## vacancy-ordered double perovskite Cs2SnBr6 (space group Fm-3m, cubic), using the r2SCAN-rVV10 relaxed structure
G0W0@r²SCAN, plus r²SCAN's shift by spin-orbit coupling results
calculated E_gap: 3.5 eV

## diamond (C)
DFT (r2SCAN) results
C33: 1112 GPa
C44: 587 GPa
C66: 587 GPa
observed: C44 576.6 GPa (diamond, single crystal, natural isotopic composition, 1.1% 13C, Brillouin scattering)

## CsCuS6 (space group P-1)
DFT (r2SCAN) results
ΔEf: -0.4 eV per atom

## LiV3O8 (space group P21/m)
DFT (LDA) results
unit-cell parameter a: 6.497 angstrom
unit cell dimension b: 3.515 angstrom
c-axis lattice parameter: 11.490 angstrom
beta: 104.00 °

## FeB-type YNi
r²SCAN0 results
ΔEf: -0.2 eV per atom

## alpha-Li2IrO3 (space group C2/m)
B3LYP results
shear modulus (isotropic average): 62.5 GPa
polycrystalline Young's modulus E: 161 GPa
aggregate Poisson's ratio: 0.286
C11: 307 GPa
C12: 108 GPa
C13: 50.0 GPa

## Fe3Al (space group Fm-3m)
PBE0 results
magnetization M: 2.2 μB/atom
observed: saturation moment per atom 1.3 μB

## rubidium lead chloride (RbPb2Cl5) (space group P2_1/c, monoclinic)
DFT-PBE results
unit-cell parameter a: 9.094 angstrom
unit cell dimension b: 8.351 angstrom
c-axis lattice parameter: 12.810 angstrom
beta: 90.57 °

## thenardite-type Cd2SiO4
r²SCAN+rVV10 results
C33: 298 GPa
C44: 23.5 GPa
C66: 43.2 GPa

## Na2ZnGe2Se6 (space group I4/mcm, tetragonal)
r²SCANh results
calculated E_gap: 2.4 eV
observed: Na2ZnGe2Se6 (tetragonal): band gap 2.36 eV

## Tl4Nb2S11 (space group P-1)
DFT (r2SCAN) results
ΔEf: -0.7 eV per atom

## Na2In2SiS6 (space group Cc, monoclinic)
optB86b-vdW results
unit-cell parameter a: 12.051 angstrom
unit cell dimension b: 7.782 angstrom
c-axis lattice parameter: 12.251 angstrom
beta: 108.53 °

## stibnite Sb2S3 (space group Pnma)
hybrid DFT (HSE06) results
unit-cell parameter a: 12.036 angstrom
unit cell dimension b: 3.824 angstrom
c-axis lattice parameter: 11.361 angstrom
observed: a = 11.311, b = 3.836, c = 11.227 Å (300 K, powder XRD, on the paper's own axes)

## natalyite (NaVSi2O6)
DFT-PBE results
V spin moment: 1.46 μ_B

## Li2SiO3 (space group Cmc2_1, orthorhombic)
DFT (r2SCAN) results
ΔEf: -2.7 eV per atom
observed: formation enthalpy -1649.5 kJ/mol (orthorhombic, 298.15 K)

## Fe2(SeO3)3 (space group P6_3/m, hexagonal)
r²SCAN+D3 results
remark: D3 may have made this false
cell volume per atom: 14 Å3/atom
observed: volume 14.04 Å³/atom (293 K, diffraction)

## β-tungsten oxide (W10O29)
rVV10 results
W spin moment: 0.00 μ_B

## barium nickel tungsten oxide (Ba2NiWO6) (space group Fm-3m, cubic)
PBE+U results
Ni spin moment: 1.75 μ_B
observed: ordered moment 2.3 μB (perovskite, for Ni, neutron diffraction)

## cubic Laves phase NbCr2
DFT-PBE results
C33: 303 GPa
C44: 69.3 GPa
C66: 69.3 GPa

## MoPt (space group Pmma)
hybrid DFT (HSE06) results
unit-cell parameter a: 4.448 angstrom
unit cell dimension b: 2.704 angstrom
c-axis lattice parameter: 4.959 angstrom
observed: a = 4.475, b = 2.729, c = 4.914 Å (on the paper's own axes)

## orthorhombic OsB2
vdW-DF-cx results
C33: 776 GPa
C44: 196 GPa
C66: 192 GPa

## nickelphosphide (Ni3P)
rev-vdW-DF2 results
magnetization M: 0.0 μB/atom

## schafarzikite (FeSb2O4)
vdW-DF2 results
ΔEf: -1.4 eV per atom

## tetragonal perovskite PbTiO3
DFT (r2SCAN) results
unit-cell parameter a: 3.845 angstrom
c-axis lattice parameter: 4.534 angstrom
observed: a = 3.904, c = 4.152 Å (tetragonal perovskite, 300 K)